Calculations on ZrI3 in Pmmn with RPBE (remark: it relaxed far from the starting structure) yield a computed band gap E_g of 0.34 eV.

With HSE06+D3, we obtain for ilmenite FeTiO3 in R-3 (remark: D3 may have made this false) a computed band gap E_g of 2.26 eV.

Calculations on GdCd4O(BO3)3 in Cm with r2SCAN+D3 yield a unit-cell edge length a of 7.912 Å, a unit-cell parameter b of 15.654 Å, a lattice parameter c of 3.515 Å and an angle β between lattice vectors a and c of 100.04 degrees.

Calculations on inverse Heusler Fe2CoSi in F-43m with DFT (PBEsol) yield a net magnetization of 1.22 Bohr magnetons per atom. Measurements on Fe2CoSi (F-43m) find a saturation moment per atom of 1.3 μB (polycrystal, 1.8 K, SQUID magnetometry).

Calculations on CeRh3 in Pm-3m, no. 221 with BLYP yield an enthalpy of formation of -0.68 eV atom⁻¹.

With PBE0, we obtain for hexagonal niobium disilicide a unit-cell edge length a of 4.774 Å and a lattice parameter c of 6.562 Å. Measurements on NbSi2 (P6222) find a = 4.785, c = 6.576 Å (CrSi2 type (C40), X-ray diffraction).

Calculations on ZnSc2S4 thiospinel with optB86b-vdW yield a unit-cell edge length a of 10.463 Å. Experiment gives it a = 10.491 Å (powder XRD).

Calculations on calcium magnesium orthosilicate olivine with PBEsol, at 300 K with vibrations, on the crystal relaxed again in that yield a V/N of 12.3 Å^3/atom. As measured, CaMgSiO4 (Pnma) has a volume of 12.20 Å³/atom (diffraction).

Calculations on pyrope (Mg3Al2Si3O12) with BLYP yield an isotropic shear modulus of 71.4 GPa, an isotropic modulus of elasticity E of 183 GPa, a ν (polycrystalline) of 0.286, a C11 of 244 GPa, a C12 of 91.7 GPa and a C13 of 91.7 GPa. In the lab, Mg3Al2Si3O12 (Ia-3d) shows a shear modulus of 90 GPa (garnet, 298 K), a Poisson's ratio of 0.274 (295 K, Voigt-Reuss-Hill average of measured elastic constants), a C11 of 296.2 GPa (pyrope, garnet, single crystal, 298 K) and a C12 of 111.1 GPa (pyrope, garnet, single crystal, 298 K).

Calculations on FeAl2O4 in Fd-3m with hybrid DFT (HSE06) yield a computed band gap E_g of 3.42 eV.

With RPBE, we obtain for monoclinic bismuth iron molybdate an enthalpy of formation of -1.50 eV atom⁻¹.

With r2SCAN+D3, we obtain for zinc-blende silver iodide an enthalpy of formation of -0.25 eV atom⁻¹. In the lab, it shows a formation enthalpy of -14.91 kcal/mol, or -0.3233 eV/atom (zinc blende (γ)).